First-principles data

formula	space group	case	lab value	functional	remark	result
Si₃CGe₂	P3m1	(11-20) surface, 3.6 Å thick	-	GGA-PBEsol	-	electron affinity 4.41 eV
Si₃Ge	P-4m2	-	-	SCAN	-	highest zone-centre vibration of the computed cell 497.6 cm⁻¹; energy of mixing from Ge and Si in the Fd-3m structure 16.82 meV/atom
In₂Ga₂As₂SbP	Pm	-	-	GGA-PBE	doubtful: it includes the strain energy of another functional's geometry	energy of mixing from InGaAsSb and InGaAsP in the Pmn21 structure 14.84 meV/atom
Hf₃C₂N	I4/mmm	-	-	GGA-PBEsol	-	lowest optical phonon at the zone centre (negative if imaginary) 137.2 cm⁻¹
rutile-type IrO₂	-	(1 1 0) surface, 6.3 Å thick	-	GGA-PBEsol	-	work function 5.97 eV
PbCaH₄	Pmn2₁	(1 0 0) surface, 5.4 Å thick	-	GGA-PBEsol	-	electron affinity 2.55 eV
ScAlO₃	C2/m	-	ScAlO3 (orthorhombic perovskite, Pnma): bulk modulus = 232 GPa (298 K)	SevenNet-l3i5 (machine-learned potential)	-	bulk modulus 154 GPa
InGaAlAs₃	P3m1	(11-20) surface, 6.3 Å thick	-	revPBE+D3(BJ)	doubtful: it includes the strain energy of another functional's geometry	surface energy 0.88 J/m²
GeSi₃O₈	Immm	substitutional Ag impurity at the Si site (AgSi) (site 1 of 2), 1/9 substitution	-	PBEsol+D3(BJ)	-	calculated widest gap near the Fermi level 2.134 eV; calculated gap between filled and empty levels 0.000 eV
NiCu₅	-	(010) surface slab, roughly 11 Å in thickness, outermost Cu sites occupied by Fe	-	GGA-PBEsol	-	density of states within about 0.2 eV of the Fermi level 0.832 states/eV per atom; spin polarisation near the Fermi level -55.83 %; largest spin moment on one atom 2.793 μB
MnZnF₄	Cmmm	neutral F monovacancy (VF) (next to 2 Mn and 1 Zn), periodic cell with 24 atoms	-	GGA-PBE	-	calculated gap between filled and empty levels 0.425 eV
Mg2BeZn2S5	R3m	As substituting for S (next to 1 Be and 3 Zn), 1 in 20	-	GGA-PBEsol	doubtful: the moment doesn't fit the electron count, so bands are partly filled on this k-mesh	net spin moment of the cell 0.556 μB; largest spin moment on one atom 0.096 μB
In₆AsSb₅	Cm	-	-	PET-OMat-S (machine-learned potential)	-	volume 35.3 Å³ per atom
In₂GaAlN₄	P3m1	-	-	HSE06@PBE	-	calculated widest gap near the Fermi level 1.427 eV; calculated gap between filled and empty levels 1.427 eV
V2Sn2S6TeSe	P3m1	-	-	rVV10	-	density 4.482 g/cm³; mean distance to the nearest neighbour 2.544 Å; lattice constant a 3.615 Å; lattice constant c 24.17 Å; mean distance from V to its 3 nearest neighbours 2.397 Å
MgS₂	R-3m	(11-20) surface, 3.9 Å thick	-	rVV10	-	electron affinity 4.01 eV
Ti₈CN₃	Cmmm	substitutional O impurity at the N site (ON) (site 2 of 2), 1/6 substitution	-	r2SCAN meta-GGA	doubtful: it includes the strain energy of another functional's geometry	substitution energy -1.61 eV
Ti2Te2P	R-3m	-	band gap = 0 eV (rhombohedral tetradymite type, metallic, no gap)	LDA (VWN)	-	calculated band gap 0.00 eV
MnCoAs	Pmm2	(1 0 0) surface, 5.3 Å thick	-	PET-OMat-S (machine-learned potential)	-	surface energy 1.14 J/m²
double perovskite Ba₂LiOsO₆	-	substitutional Sr impurity at the Ba site (SrBa), doped with 12.5% strontium	-	GGA-PBEsol	doubtful	density of states within about 0.4 eV of the Fermi level 0.393 states/eV per atom
Na₂Li	P-3m1	-	-	PW91	-	density of states within about 0.4 eV of the Fermi level 0.474 states/eV per atom
NbWS₂Te₂	Cm	-	-	r2SCAN+D3(BJ)	-	density of states within about 0.2 eV of the Fermi level 0.601 states/eV per atom
NaTl-type LiZn	-	(1 1 1) surface, 14.2 Å thick	-	GGA-PBE	-	density of states within about 0.2 eV of the Fermi level 0.339 states/eV per atom
Zn2TeS	P-4m2	-	-	r2SCAN meta-GGA	-	highest zone-centre vibration of the computed cell 269.1 cm⁻¹; energy of mixing from ZnTe and ZnS in the F-43m structure 67.64 meV/atom